DFT results

xenon (Xe) [Im-3m], at 1.5 GPa
functional: HSE06+D3
length of lattice vector a: 4.703 Å
crystallographic density Dx: 4.192 g/cm³
mean NN distance: 4.073 Å
lab value: Xe (solid, Fm-3m) at ambient pressure: density 3.779 g/cm³ (0 K)

BaTl2Se2O8 [R-3m], shear strain of +1.8% between the [0001] and [11-20] directions
functional: HSE06
calculated lowest direct band-gap energy E_dir: 5.647 eV
elastic strain energy: 0.155 meV atom⁻¹
shear stress: 0.155 GPa

MnGeSe3 [Cmcm]
functional: r2SCAN
calculated bandgap: 0.00 eV

NaVCoP2 [I-4m2]
functional: PBEsol
magnetization M: 0.20 μB/atom

NbCo2Cu3Al2 [P3m1], in the NbIr2Cu3Al2 lattice
functional: r2SCAN
mean NN distance: 2.479 Å
average of the 11 shortest interatomic distances from the Co site: 2.635 Å

TiPt3Au2 [Cmmm]
functional: PET-OMAD-S (machine-learned potential)
formation enthalpy: -0.51 eV atom⁻¹

cubic scandium dodecaboride
functional: r2SCAN
calculated bandgap: 0.00 eV
lab value: ScB12 (phase not stated): band gap 0 eV (a metal, no gap)

RhNiP [P4/nmm]
functional: PBEsol
bulk modulus B: 252 GPa

sulfur(IV) oxide (SO2) [Aea2], uniaxial strain ε = -1% along [010]
functional: B1WC
calculated bandgap: 4.40 eV

C8H6BrN3O2 [P-1], -2.4% (001) biaxial strain
functional: HSE06+D3(BJ)
calculated bandgap: 3.91 eV

KScS2 [P63/mmc]
functional: r2SCAN
average volume per atom: 23.1 Å^3/atom
lab value: KScS2 (R-3m): volume 22.76 Å³/atom (292 K, diffraction)

CdHg2S2Se [R3m], -1.5% (0001) biaxial strain
functional: HSE12s
calculated bandgap: 0.73 eV

VIr2 [Cmcm]
functional: r2SCAN
average volume per atom: 13.8 Å^3/atom

HfRhAgSn [F-43m]
functional: PBEsol
N(E) within ~0.2 eV of EF: 0.297 states/eV per atom
Fermi-surface average of vF: 3.159 10⁵ m/s
C11: 150.2 GPa
C12: 166.1 GPa
C44: 62.37 GPa

Hf3Nb3Ge2Si [P-62m]
functional: SevenNet-0 (machine-learned potential)
bulk modulus B: 157 GPa

Ti2VTe4 [P-1]
functional: r2SCAN
remark: doubtful
formation enthalpy: -0.81 eV atom⁻¹

Zr3PtS6Se2 [P3m1]
functional: HSE06
calculated lowest direct band-gap energy E_dir: 1.779 eV

Fe5Ir [Amm2]
functional: SOGGA11
remark: doubtful: the cell isn't fully relaxed
average volume per atom: 11.5 Å^3/atom

C6F8O4 [P-1], at 4.5 GPa
functional: vdW-DF3-opt2
average volume per atom: 9.8 Å^3/atom

CuNbO3 [P21/c], +1.6% (100) biaxial strain
functional: MS2
calculated bandgap: 0.67 eV
lab value: unstrained CuNbO3 (phase not stated): band gap 2.0 eV (approximate)

CdHfN2 [I41/amd]
functional: r2SCAN
C33: 209.6 GPa
C44: 110.6 GPa
isotropic Poisson ratio (VRH): 0.284
vL (polycrystal): 5.566 km s⁻¹
S-wave velocity of the polycrystalline material: 3.057 km s⁻¹
Debye characteristic temperature from elastic data: 435.0 K

LiAg2MoO3F3 [R3]
functional: PET-OMat-S (machine-learned potential)
G_Hill: 6.18 GPa
E_Hill: 17.90 GPa
C11: 71.09 GPa
C12: 41.03 GPa
C13: 50.09 GPa
C33: 92.83 GPa

Pb3CdSe4 [Amm2]
functional: M08-SO
remark: doubtful
extinction coefficient at 589 nm: 0.000

BiSO [I4/mmm]
functional: SevenNet-0 (machine-learned potential)
remark: without LO-TO splitting
top zone-centre optical mode: 446 cm⁻¹